Calculated properties

DFT (PBEsol) predicts that rutile SnO2 (biaxial ε_∥ = -1.2%, (100) plane) has a lowest optical phonon at the zone centre (negative if imaginary) of 99.02 cm⁻¹.
HSE06 hybrid DFT predicts that ZnSe [R3m] (biaxial ε_∥ = +2%, (0001) plane) (remark: without LO-TO splitting) has a top optical phonon of 232 cm-1. Measurements on unstrained ZnSe (zinc blende, F-43m) find a highest zone-centre phonon of 205 cm⁻¹ (powder, 300 K, Raman scattering).
SevenNet-l3i5 (machine-learned potential) gives tetragonal NbKO3 (uniaxial [001] strain of +1%) (remark: without LO-TO splitting) a top optical phonon of 648 cm-1. In the lab, unstrained NbKO3 (orthorhombic perovskite, Amm2) shows a highest zone-centre phonon of 600 cm⁻¹ (ceramic, 300 K, Raman).
LDA (VWN) predicts that Au2YGe2 [I4/mmm] (in the unit cell of YPd2Ge2) has a density of states within about 0.2 eV of the Fermi level of 0.248 states/eV per atom.
r2SCAN meta-GGA predicts that WCaO4 [P2/c] (biaxial ε_∥ = +1.6%, (100) plane) has a static permittivity of 13.8. In the lab, unstrained WCaO4 (I41/a) shows a static permittivity of 10.7 (powder, microwave permittivity measurement).
DFT (PBEsol) gives NaAgF2 [P21/m] (+2% uniaxial strain along [100], other dimensions held) (remark: doubtful) a mean electronic relative permittivity of 3.313 and a long-wavelength refractive index (mean over directions) of 1.820.
r2SCAN+rVV10 predicts that omega-Nb [P6/mmm] (uniaxial [1-100] strain of -1.5%) has a density of states within about 0.2 eV of the Fermi level of 0.958 states/eV per atom, a mean Fermi velocity of 4.600 10⁵ m/s, an energy relative to the unstrained cell of 2.758 meV/atom and a uniaxial stress, positive in tension of -2.968 GPa.
r2SCAN+D3(BJ) predicts that Hf2Sc2O7 [Fd-3m] has a calculated band gap of 2.62 eV.
LMBJ gives MgSbSe2I [C2/m] (+1.6% axial strain along [100] at fixed cross-section) a calculated smallest direct gap of 1.705 eV.
r2SCAN+rVV10 predicts that Ag2MgSrSi2 [P-3m1] has a density of states within about 0.2 eV of the Fermi level of 0.386 states/eV per atom.
rev-vdW-DF2 predicts that orthorhombic TaLaO4 (uniaxial [010] strain of -1%) has an energy relative to the unstrained cell of 0.461 meV/atom and a uniaxial stress, positive in tension of -1.166 GPa.
PBE0 gives Mg2NaKAs2 [P4mm] an elastic constant C33 of 39.53 GPa, an elastic constant C44 of 9.73 GPa, a Poisson's ratio (Hill average) of 0.273, a longitudinal speed of sound in a polycrystal of 4.283 km/s, a transverse speed of sound in a polycrystal of 2.392 km/s and an elastic Debye temperature of 270.7 K.
HSEsol predicts that Pt4VMnTa2 [Cmmm] has a net moment of 0.52 μB/atom.
r2SCAN meta-GGA predicts that YPdGa2 [R-3m] has an energy of formation of -0.78 eV/atom.
r2SCAN+rVV10 predicts that MgCuAgSc [F-43m] has an energy of formation of -0.21 eV/atom.
r2SCAN meta-GGA gives Sn2TiVC4 [P3m1] (in the unit cell of HfTiSn2C4) (remark: without LO-TO splitting) a top optical phonon of 646 cm-1.
r2SCAN meta-GGA predicts that Ni7Ge [Fm-3m] (+3.6% biaxial strain in the (001) plane) (remark: without LO-TO splitting) has a top optical phonon of 296 cm-1.
PET-OMAD-S (machine-learned potential) gives LaY4 [I4/m] an elastic constant C44 of 21.55 GPa, a Poisson's ratio (Hill average) of 0.303, a longitudinal speed of sound in a polycrystal of 3.225 km/s, a transverse speed of sound in a polycrystal of 1.715 km/s and an elastic Debye temperature of 180.3 K.
r2SCAN meta-GGA predicts that RhNaSSe [R3m] has a mean electron mass of 0.33 m_e.
DFT (PBEsol) gives Ga2AgSc3 [P4/mmm] an energy of formation of -0.54 eV/atom.
DFT-LDA gives LaCuSb [I41md] (remark: doubtful: it includes the strain energy of another functional's geometry) an energy of formation of -0.77 eV/atom.
MACE-MPA-0 (machine-learned potential) predicts that Na2KRbSeS [Imm2] has an energy of formation of -1.09 eV/atom.
SOGGA predicts that NiLiCsF6 [P312] (remark: without LO-TO splitting) has a top optical phonon of 641 cm-1.
PET-OMAD-S (machine-learned potential) predicts that Fe2YSi2 [I4/mmm] has a shear modulus (Hill average) of 77.13 GPa, a Young's modulus (Hill average) of 195.9 GPa, an elastic constant C11 of 244.2 GPa, an elastic constant C12 of 82.90 GPa, an elastic constant C13 of 107.3 GPa and an elastic constant C33 of 197.1 GPa.
DFT (PBEsol) gives Zn6CdSnSe8 [P-42m] (remark: doubtful: the cell is unstable against strain in DFT) an elastic constant C11 of 72.17 GPa, an elastic constant C12 of 49.09 GPa, an elastic constant C13 of 49.10 GPa, an elastic constant C33 of 73.45 GPa and an elastic constant C44 of -136.8 GPa.
mBEEF gives FeTiO3 [Amm2] a density of states within about 0.2 eV of the Fermi level of 0.312 states/eV per atom, a spin polarisation near the Fermi level of -91.27 % and a largest spin moment on one atom of 3.664 μB. Experiment gives FeTiO3 (R-3) an ordered moment of 4 μB (for Fe, approximate, neutron diffraction).
HSE06 hybrid DFT predicts that Fe2NiTe3 [R-3c] has a density of states within about 0.4 eV of the Fermi level of 0.350 states/eV per atom.
DFT (PBEsol) gives L12-ordered Pt3Co (shear strain of +1.2% between the [110] and [001] directions) a density of states within about 0.2 eV of the Fermi level of 1.368 states/eV per atom, a mean Fermi velocity of 3.229 10⁵ m/s, a spin polarisation near the Fermi level of -38.93 %, a largest spin moment on one atom of 1.943 μB, an energy relative to the unstrained cell of 0.851 meV/atom and a shear stress of 1.614 GPa. In the lab, unstrained Pt3Co (Pm-3m) shows an ordered moment of 1.64 μB (for Co, polarized neutron diffraction).
DFT (PBEsol) predicts that HfLa2MgO6 [R-3] (remark: doubtful: two programs disagree under PBEsol) has a mean electron mass of 2.19 m_e.
DFT (PBEsol) predicts that YRa2AsO6 [Fm-3m] has a static permittivity of 20.3.
WC predicts that In2AlGaSe4 [P1] has a calculated band gap of 0.29 eV.
r2SCAN+D3(BJ) predicts that ThSe2Cl2 [C2/m] (biaxial ε_∥ = -3%, (001) plane) has a lowest optical phonon at the zone centre (negative if imaginary) of 39.16 cm⁻¹.